Simulation summary

When FeO$_{3}$V (space group R32, no. 155) is calculated with r2SCAN+U (remark: the magnetic order is undecided), the net magnetic moment μ is 0.60 μB/atom. Experiment gives FeO3V (phase not stated) a saturation moment per atom of 0.03 μB (4.2 K, at 11 kG, weak net moment, vibrating coil magnetometer).

We ran r²SCAN on Rh$_{3}$SbSn$_{2}$ (space group P$\bar{6}$2m, no. 189) and found that its net magnetic moment μ is 0.00 μB/atom.

When Bi$_{2}$Pb$_{2}$Se$_{2}$Te$_{3}$ (space group P$\bar{3}$m1, no. 164) is calculated with HSE06+D3, the net magnetic moment μ is 0.00 μB/atom.

We ran r²SCAN on C$_{2}$TaTi (space group P4/mmm, no. 123) and found that its net magnetic moment μ is 0.00 μB/atom.

When Bi$_{2}$OSe$_{2}$ (space group P4/nmm, no. 129) is calculated with r²SCAN, the net magnetic moment μ is 0.00 μB/atom.

We ran r²SCAN on Al$_{6}$Ni$_{5}$O$_{14}$ (space group Pmma, no. 51) and found that its net magnetic moment μ is 0.00 μB/atom.

When NaO$_{2}$Ta (space group P$\bar{6}$m2, no. 187) is calculated with r²SCAN, the net magnetic moment μ is 0.00 μB/atom.

We ran r²SCAN on cupric molybdate (CuMoO$_{4}$) (space group Cm, no. 8) and found that its net magnetic moment μ is 0.00 μB/atom.

We ran r2SCAN+rVV10 on AlP$_{3}$Si (space group Pnma, no. 62) and found that its net magnetic moment μ is 0.00 μB/atom.

When Al$_{6}$Ca$_{6}$Ga$_{6}$Hf$_{6}$La$_{6}$O$_{48}$SbSc (space group R$\bar{3}$, no. 148) is calculated with r²SCAN, the net magnetic moment μ is 0.00 μB/atom.

We ran r2SCAN+rVV10 on KPZn (space group P6$_{3}$/mmc, no. 194) and found that its net magnetic moment μ is 0.00 μB/atom.

We ran r2SCAN+rVV10 on luzonite-type As$_{4}$GaIn$_{3}$ (space group P$\bar{4}$3m, no. 215) and found that its net magnetic moment μ is 0.00 μB/atom.

When CdCuS$_{4}$SiTl (space group P3$_{1}$, no. 144) is calculated with r²SCAN, the net magnetic moment μ is 0.00 μB/atom.

We ran PBEsol on Ba2CeGeO6 (space group Fm-3m) and found that its net magnetic moment μ is 0.00 μB/atom.

When Dy3Au3Sb4 (space group I-43d) is calculated with r²SCAN (remark: 4f moments left out), the net magnetic moment μ is 0.00 μB/atom.

When AuBi$_{2}$InPt$_{3}$Te (space group P3m1, no. 156) is calculated with r²SCAN, the net magnetic moment μ is 0.00 μB/atom.

When Cu$_{3}$Rb$_{2}$Se$_{3}$ (space group Cmcm, no. 63) is calculated with r2SCAN+rVV10, the net magnetic moment μ is 0.00 μB/atom.

When BaMgO$_{6}$Te$_{2}$ (space group Cmcm, no. 63) is calculated with r²SCAN, the net magnetic moment μ is 0.00 μB/atom.

When Bi$_{2}$Mo$_{3}$Te$_{3}$ (space group C2/m, no. 12) is calculated with r2SCAN+rVV10, the net magnetic moment μ is 0.00 μB/atom.

We ran r²SCAN on AgCu$_{3}$P$_{8}$ (space group P1, no. 1) and found that its net magnetic moment μ is 0.00 μB/atom.

When BrGeSi (space group P6$_{3}$/mmc, no. 194) is calculated with r²SCAN, the net magnetic moment μ is 0.00 μB/atom.

We ran r²SCAN on Fe$_{3}$Y (space group R$\bar{3}$m, no. 166) and found that its net magnetic moment μ is 1.62 μB/atom. In experiments on it, the net moment is 1.22 μB/atom (at a low temperature).

When Bi$_{2}$CuNaTe$_{4}$ (space group R3m, no. 160) is calculated with r2SCANh, the net magnetic moment μ is 0.00 μB/atom.

We ran r2SCAN+rVV10 on AgS$_{2}$V (space group P6$_{3}$/mmc, no. 194) and found that its net magnetic moment μ is 0.00 μB/atom.

When Ga3P2Se (space group P-3m1) is calculated with r2SCAN+rVV10, the net magnetic moment μ is 0.00 μB/atom.

We ran r2SCAN+rVV10 on AlCsF$_{5}$Li (space group Imma, no. 74) and found that its net magnetic moment μ is 0.00 μB/atom.

When I$_{8}$In$_{4}$LaRb (space group P1, no. 1) is calculated with r2SCAN+rVV10, the net magnetic moment μ is 0.00 μB/atom.

When GeSi7As6 (space group C2/m) is calculated with r2SCAN0, the net magnetic moment μ is 0.00 μB/atom.

When Cd$_{2}$OTe (space group I$\bar{4}$2d, no. 122) is calculated with HSE06, the net magnetic moment μ is 0.00 μB/atom.

When FeN$_{13}$Si$_{4}$Ti$_{4}$W$_{2}$ (space group P2$_{1}$/m, no. 11) is calculated with r²SCAN, the net magnetic moment μ is 0.00 μB/atom.

We ran r²SCAN on CCa$_{4}$ (space group Pm$\bar{3}$m, no. 221) and found that its net magnetic moment μ is 0.40 μB/atom.

We ran r²SCAN on C$_{3}$Mg$_{2}$MnN$_{6}$ (space group P6$_{3}$/mcm, no. 193) and found that its net magnetic moment μ is 0.00 μB/atom.